SnMoS4 (space group P-6m2, no. 187), +1.5% biaxial strain in the (0001) plane, other dimensions held; LDA; E(ε) − E(0) 6.705 meV per atom; direction-averaged in-plane stress σip (positive for tension) 3.674 GPa
TaMo2 (space group I4/mmm, no. 139); PBEsol; wavenumber of the lowest-lying optical phonon at the Brillouin zone centre (negative if imaginary) 168.0 cm-1
MgHgSeTe (space group R3m, no. 160), -3% uniaxial strain along [1-100]; HSE06@PBE; calculated direct gap Eg,dir 0.885 eV
KGdIr2Se6 (space group P4/mmm, no. 123), +2.4% biaxial strain in the (001) plane, other dimensions held; PBE; DOS near EF (about ±0.2 eV) 0.806 states/eV per atom; electron spin polarization in an energy window around EF -1.91 %; direction-averaged in-plane stress σip (positive for tension) 3.261 GPa
WMoS4 (space group P-6m2), +1.5% biaxial strain in the (0001) plane; B3PW91; calculated VBM–CBM gap 1.6 eV [measured: unstrained WMoS4 (alloy, P63/mmc): band gap 1.4 eV (photoluminescence at ambient conditions)]
CsTl2FeF5 (space group P4/mbm, no. 127); PBE+U; V/N 21 Å³/atom
germanium disulfide (GeS2), free-standing 2D crystal; revPBE+D3(BJ); hole eff. mass (directional harmonic avg.) 0.708 mₑ
TaNbCN (space group R3m, no. 160); WC; DOS near EF (about ±0.2 eV) 0.292 states/eV per atom; Fermi velocity averaged over the Fermi surface 7.658 10⁵ m/s
ScGa3O6 (space group Cm, no. 8); MACE-MPA-0 (machine-learned potential); V/N 12 Å³/atom
AgCuAl (space group C2/m, no. 12), +3% biaxial strain in the (001) plane, other dimensions held; r2SCAN; avg. NN distance rNN 2.674 Å; shortest Al–X distance (X in the first shell) 2.650 Å; d_max from Al to its first coordination shell 3.031 Å
Hg4CI4 (space group I4/mmm, no. 139); SevenNet-l3i5 (machine-learned potential); ΔHf 0.4 eV/atom
ordered CdS0.5Te0.5 (space group P4/mmm, no. 123); WC; DOS near EF (about ±0.2 eV) 0.244 states/eV per atom; Fermi velocity averaged over the Fermi surface 4.974 10⁵ m/s
WV3O8 (space group Pmmm, no. 47); PBE; lattice parameter a 2.865 Å; unit cell dimension b 6.574 Å; c lattice constant 6.665 Å; volumetric mass density 6.146 g/cc; avg. NN distance rNN 1.945 Å; shortest W–X distance (X in the first shell) 1.926 Å
Hf2CoPtSi4 (space group Pm, no. 6), +1.5% biaxial strain in the (001) plane; LDA; calculated VBM–CBM gap 0.0 eV
Cu3Au-type PtCu3; MACE-MPA-0 (machine-learned potential); wavenumber of the lowest-lying optical phonon at the Brillouin zone centre (negative if imaginary) 126.1 cm-1
AlWCAs (space group P3m1, no. 156); PBEsol; product of resistivity and electron mean free path in the ab plane 12.81 10⁻¹⁶ Ω m²; out-of-plane (c-axis) ρλ product 4.880 10⁻¹⁶ Ω m²
Pb3SnO4 (space group I4mm, no. 107); HSE03; calculated VBM–CBM gap 1.3 eV
CdI2-type hafnium disulfide; GW (G₀W₀@PBEsol); calculated VBM–CBM gap 1.7 eV [measured: band gap 1.96 eV]
MnCoPtNi (space group Imma, no. 74), -3% biaxial strain in the (001) plane; MACE-MPA-0 (machine-learned potential); V/N 12 Å³/atom
4H-silicon carbide (space group P63mc, no. 186), at 5 GPa; GFN1-xTB (tight binding); calculated VBM–CBM gap 2.4 eV [measured: SiC (4H, P63mc) at ambient pressure: band gap 3.3 eV (indirect)]
t-hafnium oxide; GW (G₀W₀@PBE); calculated VBM–CBM gap 6.1 eV [measured: HfO2 (phase not stated): band gap 6.0 eV]
CoPt2Si6 (space group Immm, no. 71); LDA; V/N 15 Å³/atom
TiWZn6 (space group P4/mmm), +3% biaxial strain in the (001) plane; LDA; lattice parameter a 3.887 Å; c lattice constant 7.397 Å; volumetric mass density 9.271 g/cc; avg. NN distance rNN 2.682 Å; shortest Zn–X distance (X in the first shell) 2.682 Å; d_max from Zn to its first coordination shell 2.749 Å
Al4Sb3As (space group Amm2), -0.8% biaxial strain in the (001) plane; PBE+D3; E(ε) − E(0) 0.991 meV per atom; direction-averaged in-plane stress σip (positive for tension) -0.713 GPa